{"compound": "HfFeIrZn", "space_group": "F-43m", "method": "DFT-LDA", "remark": "without LO-TO splitting", "highest zone-center phonon [cm⁻¹]": 203}
{"compound": "Ge2SnN4", "space_group": "R3m, #160", "method": "GGA-PBEsol", "theoretical band gap [eV]": 0.99}
{"compound": "NiS", "space_group": "Fm-3m", "method": "GGA-PBEsol", "remark": "without LO-TO splitting", "highest zone-center phonon [cm⁻¹]": 252, "experiment": "NiS (R3m): highest zone-centre phonon 370 cm⁻¹ (Raman)"}
{"compound": "Cd2Mg4S5Se", "space_group": "R3m", "method": "PBE0", "bulk modulus [GPa]": 58}
{"compound": "Ag3Ga", "space_group": "Pm-3m", "method": "GGA-PBEsol", "lowest optical phonon at the zone centre (negative if imaginary) [cm⁻¹]": 91.81}
{"compound": "GaAl4As4Sb", "space_group": "Imm2, #44", "method": "GGA-PBEsol", "bulk modulus [GPa]": 67}
{"compound": "Ca2SSe", "space_group": "R-3m, #166", "system": "-1.5% uniaxial strain along [0001]", "method": "PET-MAD-S 1.6 (machine-learned potential)", "energy relative to the unstrained cell [meV/atom]": 1.274, "uniaxial stress, positive in tension [GPa]": -1.080}
{"compound": "CdZn5SSe5", "space_group": "Cm, #8", "system": "+1.2% shear strain between [001] and [010]", "method": "DD-r2SCANH", "theoretical band gap [eV]": 2.81}